Formula; Space group; System; Method; Volume [Å³/atom]; measured
rock-salt yttrium monobismuthide; #225; -; AM05; 30.5; -
Au2P3; C2/m; at 1.5 GPa; PBE; 19.2; Au2P3 (C2/m) at ambient pressure: volume 18.77 Å³/atom (diffraction)
η′-Cu6Sn5; -; -; MACE-MPA-0 (machine-learned potential); 18.3; volume 17.78 Å³/atom (diffraction)
Sc2AlInN4; #65; -; PBEsol; 10.9; -
La2LuAlO6; #148; -; SevenNet-0+D3(BJ) (machine-learned potential); 12.7; -
copper monobromide-IV; -; -; r2SCAN+D3(BJ); 21.2; CuBr (F-43m): volume 23.03 Å³/atom (diffraction)
KCdI3; #221; under 2 GPa; PBEsol; 37.5; -
HgZnSeTe; #160; -; Stillinger-Weber (force field); 28.2; -
Pd3Ru3GeSi2; #174; -; MACE-MPA-0 (machine-learned potential); 14.2; -
Zr3TiN4; #123; (001) in-plane biaxial strain of +1.5%; LDA; 11.3; -
IrPtO4; #65; uniaxial [100] strain of +2%; MACE-MPA-0 (machine-learned potential); 11.4; -
RuPd2Co3Si3; #38; -; PET-OMat-S (machine-learned potential); 12.5; -
Sn3Ge4Si3; #8; (001) in-plane biaxial strain of -1%; LDA; 23.6; -
AgCu2Sn; #216; under 16 GPa; PET-OMat-S (machine-learned potential); 14.5; -
Al4Ta3C6; R-3m; -; PET-OMat-S (machine-learned potential); 11.4; -
TaNb3S8; P2/m; -; SevenNet-l3i5 (machine-learned potential); 20.3; -
Cu2PbP2Cl2; #42; -; PBE+D3(BJ); 22.0; -
In3Te4; #227; -; PBEsol; 33.6; -
Sr2HfRuO6; #12; (001) in-plane biaxial strain of +3%; PBEsol; 13.1; -
Zr6SiGeO16; #5; -; rigid-ion Morse (force field); 11.2; -
HfTi3Si4; Pmmn; -; PET-OMAD-S (machine-learned potential); 15.1; -
neodymium copper oxide; #139; uniaxial [001] strain of -1.5%; MACE-MPA-0 (machine-learned potential); 13.8; unstrained Nd2CuO4 (I4/mmm): volume 13.53 Å³/atom (diffraction)
Ba2ZrNbO6; #123; -; PBEsol; 14.1; -
SrCu2O3; Cmmm; at 1.5 GPa; PET-OMat-S (machine-learned potential); 13.4; -